* wurtzite InSb, ε_[1-100] = -1.5%, uniaxial: mBJ calculated band-gap energy 0.26 eV; vs measured: unstrained InSb (ZnS type, F-43m): band gap = 0.17 eV (298 K)
* PbTaSbO6 [F-43m]: GGA-PBEsol crystallographic density Dx 8.179 g/cc, mean distance to the closest neighbouring atom 2.063 Å, length of lattice vector a 7.895 Å, average of the 12 shortest interatomic distances from the Pb site 2.791 Å
* TiSi2O6 [C222]: PW91 atomic volume 16.0 Å^3/atom
* Cd7Al [P4/mmm]: GGA-PBE (remark: without LO-TO splitting) highest phonon wavenumber at q = 0 (without LO–TO splitting) 162 cm^-1
* WVS2Te2 [P-6m2]: r²SCAN near-Fermi-level density of states (DOS, window half-width ≈ 0.2 eV) 0.277 states/eV per atom, spin polarization around the Fermi energy -82.80 %, max. atomic spin moment ms 0.858 μB
* Ta3CN2 [Amm2], (001) in-plane biaxial strain of -2.4%: PET-OMat-S (machine-learned potential) energy relative to the unstrained structure 27.15 meV atom⁻¹, mean biaxial stress (tension positive) -15.82 GPa
* HfTiO4 [I41md]: GGA-PBE formation enthalpy -3.24 eV per atom; vs measured: HfTiO4 (orthorhombic alpha-PbO2 type, disordered, Pbcn): formation enthalpy = -2034 kJ/mol (powder, 298 K, oxide-melt solution calorimetry with tabulated oxide enthalpies)
* Au3InSn [P2/m]: GGA-PBEsol atomic volume 21.2 Å^3/atom
* BaSrTi2O6 [Fm-3m], (001) plane strained biaxially by +1.5%, remaining dimensions unchanged: GGA-PBEsol (remark: doubtful) hole effective mass (harmonic mean over directions) 1.164 m_e
* Ge2BiSbTe5 [P1], P1 ordering, 33% unlike pairs: rVV10 (remark: doubtful: it includes the strain energy of another functional's geometry) formation enthalpy -0.09 eV per atom
* SnGe3Si2N8 [Pm], +4.5% shear strain between [001] and [010]: GGA-PBE mean distance to the closest neighbouring atom 1.802 Å, shortest N nearest-neighbour distance 1.702 Å, maximum distance from N to its first-shell neighbors 2.033 Å
* TaMo3 [Immm]: GGA-PBEsol crystallographic density Dx 12.28 g/cc, mean distance to the closest neighbouring atom 2.722 Å, length of lattice vector a 3.165 Å, unit-cell edge length b 4.477 Å, lattice parameter c 8.950 Å, average of the 8 shortest interatomic distances from the Ta site 2.753 Å
* Ti [Fm-3m]: GGA-PBE atomic volume 17.3 Å^3/atom; vs measured: Ti (P63/mmc): volume = 17.66 Å³/atom (diffraction)
* MgSc2GeO6 [P21/c]: r²SCAN length of lattice vector a 5.011 Å, unit-cell edge length b 5.329 Å, lattice parameter c 8.967 Å, crystallographic density Dx 4.711 g/cc, mean distance to the closest neighbouring atom 1.937 Å, interaxial angle β in the conventional cell 123.6 °
* ZrTi3Si2Ge2 [Pm]: r²SCAN atomic volume 16.1 Å^3/atom
* Sn3GeSe8 [P2/m]: r2SCAN+rVV10 (remark: doubtful: it includes the strain energy of another functional's geometry) formation enthalpy -0.36 eV per atom
* θ-Ga2Cu: GGA-PBEsol length of lattice vector a 4.128 Å, lattice parameter c 2.834 Å, crystallographic density Dx 6.982 g/cc, mean distance to the closest neighbouring atom 2.503 Å; vs measured: a = 2.83, c = 5.839 Å (θ, tetragonal)
* P4SeS5 [Cm], at 1 gigapascals: PET-MAD-S 1.6+D3(BJ) (machine-learned potential) (remark: without LO-TO splitting) highest phonon wavenumber at q = 0 (without LO–TO splitting) 456 cm^-1
* BaHg2Si2Se7 [Pc], +2% biaxial strain in the (001) plane: HSE06@PBE calculated band-gap energy 1.90 eV
* H4NF [P63mc], +1% biaxial strain in the (0001) plane: r²SCAN static dielectric constant 4.1
* FeCo5 [P-3m1]: EAM (force field) atomic volume 11.2 Å^3/atom
* HfZrTi2O8 [C222], (100) in-plane biaxial strain of -1%: r²SCAN atomic volume 12.7 Å^3/atom
* WTiSSe3 [P3m1], (0001) in-plane biaxial strain of +1%: PBE+D3(BJ) near-Fermi-level density of states (DOS, window half-width ≈ 0.2 eV) 0.198 states/eV per atom, energy relative to the unstrained structure 2.354 meV atom⁻¹, mean biaxial stress (tension positive) 2.017 GPa
* ReO3-type WO3, ε = -4.5% along [001], all other strain components zero: GW (G0W0 from PBE) calculated lowest direct band-gap energy E_dir 2.063 eV; vs measured: unstrained WO3 (P21/c): smallest direct gap = 3.5 eV (direct optical gap, photoelectrochemical)
* Fe4CdB4Pb [Cmmm], at 8 GPa: GGA-PBE atomic volume 10.6 Å^3/atom
* TiVO4 [P21/m]: GGA-PBEsol magnetization M 0.17 μ_B/atom
* wurtzite ZnSe [P63mc]: Stillinger-Weber (force field) GH 27.07 GPa, E_VRH 70.99 GPa, c11 100.5 GPa, c12 45.33 GPa, c13 42.42 GPa, c33 103.2 GPa; vs measured: ZnSe (F-43m): shear modulus = 29 GPa (polycrystal, 298 K), Young's modulus = 67 GPa (polycrystal, standard CVD)
* WMoS3Se [P3m1], (0001) in-plane biaxial strain of -1.5%: HSE06@PBE calculated band-gap energy 1.24 eV
* CdSnGe2O7 [C2], ε_[100] = -1%, uniaxial: r²SCAN electron effective mass 0.27 m_e
* Al3AsSb2 [P3m1], (11-20) in-plane biaxial strain of +3%: GGA-PBE calculated band-gap energy 0.00 eV
* HgSiN2 [P3m1], (11-20) in-plane biaxial strain of +2.4%: r²SCAN atomic volume 12.7 Å^3/atom
* CdIn2Se4 [I-4], on the lattice of ZnIn2Se4: AM05+U calculated band-gap energy 0.84 eV; vs measured: unstrained CdIn2Se4 (β, I-4): band gap = 1.3 eV (indirect, absorption edge)